{"compound": "boron phosphide", "system": "(110) film, about 10 Å thick", "method": "DFT-PBEsol", "unit cell dimension a [Å]": 3.198, "b [Å]": 4.523, "mean nearest-neighbour distance [Å]": 1.924, "thickness t measured between outermost atomic centres [Å]": 8.263}
{"compound": "Cr3MoO8", "space_group": "Pm", "method": "DFT-PBE", "unit cell dimension a [Å]": 4.854, "b [Å]": 2.921, "cell length c [Å]": 9.467, "lattice angle β of the conventional cell [°]": 90.97}
{"compound": "pyrite-type osmium diselenide", "method": "DFT-PBEsol", "unit cell dimension a [Å]": 5.943, "mass per unit volume [g cm⁻³]": 11.02, "mean nearest-neighbour distance [Å]": 2.469, "shortest interatomic distance d_min [Å]": 2.469, "measured": "a = 5.94 Å (C2 (pyrite type), diffraction)"}
{"compound": "6H-SiC", "space_group": "P63mc", "system": "Al substituting for Si (site 3 of 3), 1 in 24", "method": "DFT-PBE", "unit cell dimension a [Å]": 3.099, "cell length c [Å]": 15.25, "mean distance between the dopant and its 4 nearest neighbours [Å]": 1.987, "volume change per atom [%]": 0.677}
{"compound": "AlInAg2Se4", "space_group": "I-4", "system": "gallium at the aluminum position, 1 in 4", "method": "DFT-PBEsol", "unit cell dimension a [Å]": 5.989, "cell length c [Å]": 11.46, "mean distance between the dopant and its 4 nearest neighbours [Å]": 2.426, "volume change per atom [%]": 0.129}
{"compound": "Al2Ga4InSb7", "space_group": "P1", "system": "magnesium at the aluminum position (site 2 of 2), 1 in 4", "method": "DFT-PBE", "unit cell dimension a [Å]": 4.421, "b [Å]": 7.713, "cell length c [Å]": 13.41, "mean distance between the dopant and its 4 nearest neighbours [Å]": 2.795, "volume change per atom [%]": 0.796}
{"compound": "Li2NaPS4", "space_group": "I-4", "method": "DFT-PBE", "unit cell dimension a [Å]": 5.668, "cell length c [Å]": 11.06}
{"compound": "ordered GeS0.5Te0.5", "space_group": "Cm", "system": "copper at the germanium position (site 4 of 4), 1 in 16", "method": "DFT-PBEsol", "unit cell dimension a [Å]": 7.135, "b [Å]": 3.938, "cell length c [Å]": 13.10, "mean distance between the dopant and its 6 nearest neighbours [Å]": 2.939, "volume change per atom [%]": -1.139}
{"compound": "Zn5MgO6", "space_group": "P3m1", "system": "fluorine at the oxygen position (site 2 of 6), 1 in 18", "method": "DFT-PBE", "unit cell dimension a [Å]": 3.301, "cell length c [Å]": 15.93, "mean distance between the dopant and its 4 nearest neighbours [Å]": 2.219, "volume change per atom [%]": 1.808}
{"compound": "Mo3WS5Se3", "space_group": "Pm", "method": "r2SCAN+D3(BJ)", "unit cell dimension a [Å]": 5.566, "b [Å]": 3.218, "cell length c [Å]": 12.68}
{"compound": "MoTiSSe3", "space_group": "P3m1", "method": "PBE+D3(BJ)", "unit cell dimension a [Å]": 3.316, "cell length c [Å]": 12.38}
{"compound": "Ag2MgNa5O4", "space_group": "C2", "system": "close pair", "method": "DFT-PBEsol", "unit cell dimension a [Å]": 8.382, "b [Å]": 10.87, "cell length c [Å]": 7.712, "minimum Mg–Mg separation [Å]": 2.782}
{"compound": "gallium arsenide", "method": "DFT-PBE", "unit cell dimension a [Å]": 5.744, "measured": "a = 5.653 Å (300 K, bulk)"}
{"compound": "MgAgY", "space_group": "P31m", "method": "DFT-r2SCAN", "unit cell dimension a [Å]": 7.099, "cell length c [Å]": 4.833}
{"compound": "niobium phosphide", "space_group": "Imm2", "system": "under +0.75% of biaxial strain in the (100) plane", "method": "DFT-PBEsol", "unit cell dimension a [Å]": 3.300, "b [Å]": 3.344, "cell length c [Å]": 11.37}
{"compound": "Hg5STe4", "space_group": "R3m", "system": "Cl substituting for Te (site 3 of 4), 8.33% Cl", "method": "DFT-PBE", "unit cell dimension a [Å]": 4.632, "cell length c [Å]": 56.66, "mean distance between the dopant and its 4 nearest neighbours [Å]": 3.059, "volume change per atom [%]": 0.755}
{"compound": "InSb3Te6", "space_group": "Cm", "method": "PBE+D3(BJ)", "unit cell dimension a [Å]": 19.97, "b [Å]": 4.280, "cell length c [Å]": 7.348, "mass per unit volume [g cm⁻³]": 6.646, "mean nearest-neighbour distance [Å]": 2.999, "lattice angle β of the conventional cell [°]": 97.65}
{"compound": "Ni3CoSi8", "space_group": "Cmmm", "method": "DFT-PBEsol", "unit cell dimension a [Å]": 7.577, "b [Å]": 10.67, "cell length c [Å]": 3.794}
{"compound": "rhombohedral BiI3", "space_group": "R-3", "method": "PBE+D3(BJ)", "unit cell dimension a [Å]": 7.528, "cell length c [Å]": 20.64, "mass per unit volume [g cm⁻³]": 5.799, "mean nearest-neighbour distance [Å]": 3.089, "average distance between Bi and its 6 nearest neighbours [Å]": 3.096, "measured": "a = 7.516 Å (BiI3 type), density 5.8 g/cm³ (hexagonal layered)"}
{"compound": "Pt4Ir", "space_group": "I4/m", "system": "gallium at the platinum position, 25% Ga", "method": "DFT-PBE", "unit cell dimension a [Å]": 6.155, "cell length c [Å]": 4.028, "mean distance between the dopant and its 12 nearest neighbours [Å]": 2.784, "volume change per atom [%]": -0.774}
{"compound": "Pb4SeS3", "space_group": "Pm-3m", "method": "DFT-PBE", "unit cell dimension a [Å]": 6.068}
{"compound": "BAs", "space_group": "P-6m2", "method": "rev-vdW-DF2", "unit cell dimension a [Å]": 3.388, "cell length c [Å]": 7.365, "mass per unit volume [g cm⁻³]": 3.888, "mean nearest-neighbour distance [Å]": 1.956, "average spacing between adjacent layers [Å]": 3.683, "measured": "BAs (F-43m): density 5.22 g/cm³"}
{"compound": "FeCdO2", "space_group": "R-3m", "system": "nitrogen at the oxygen position, 12.5% N", "method": "DFT-PBE", "unit cell dimension a [Å]": 3.165, "cell length c [Å]": 16.40, "mean distance between the dopant and its 6 nearest neighbours [Å]": 2.213, "volume change per atom [%]": -0.046}
{"compound": "kesterite-type CZTS", "method": "DFT-PBEsol", "unit cell dimension a [Å]": 5.376, "cell length c [Å]": 10.76, "measured": "a = 5.455, c = 10.88 Å"}